At the r2SCAN level, hexagonal YTaN$_{2}$ (P6$_{3}$/mmc) shows a calculated electronic band gap of 0.00 eV.

At the r2SCAN+rVV10 level, the (112) face of tetragonal MgCd$_{2}$As$_{2}$ (I4$_{1}$/acd) shows a surface formation energy of 0.55 J/m2.

According to r2SCAN, tetragonal Sc$_{2}$TcAg (P4/mmm) (spin-orbit: if heavy) has a r2SCAN resistivity of a square wire of width 8 nm at 300 K, including any spin-orbit correction of 13.8 micro-ohm cm.

According to r2SCAN, the (010) surface of TiRhPt6BeSi (Cmmm) has a surface formation energy of 1.67 J/m2.

At the r2SCAN+rVV10 level, orthorhombic Sm$_{12}$Ni$_{27}$Sb$_{20}$ (Pmm2) shows a maximum plasma frequency of 3.59 eV and a plasma frequency anisotropy ω$_{p}$,max/ω$_{p}$,mid of 1.6.

At the HSE06 level, orthorhombic Ca$_{2}$HgAs$_{2}$ (Cmc2$_{1}$) shows a net magnetization of 0.00 μB/atom.

According to r2SCAN, from the optical spectrum, Y4NbN5 (C2/m) has a Drude plasma energy ħω_p of 3.98 eV.

At the r2SCAN level, the (210) face of cubic Mg$_{6}$GeO$_{8}$ (Fm$\bar{3}$m) shows a surface formation energy of 1.73 J/m2.

According to r2SCAN, trigonal Ir$_{9}$Si$_{5}$ (P$\bar{3}$m1) has a crystallographic density D$_{x}$ of 15.30 g/cm^3, an energy above the lowest-energy combination of other phases of 18 meV per atom, an energy of cohesion of 6.84 eV/atom and a DOS at the Fermi level of 0.63 per eV per atom.

According to r2SCAN+rVV10, orthorhombic BaB$_{2}$Se$_{6}$ (Cmce) has a volume of 24.8 A^3/atom. As measured, it has a volume of 24.85 Å³/atom (diffraction).

According to DD-r2SCANH with spin-orbit coupling, trigonal YAlTeO$_{6}$ (P312) has a calculated electronic band gap of 7.05 eV.

According to r2SCAN+rVV10, trigonal BaPr$_{2}$Se$_{3}$ (P$\bar{3}$m1) has a volume of 29.6 A^3/atom.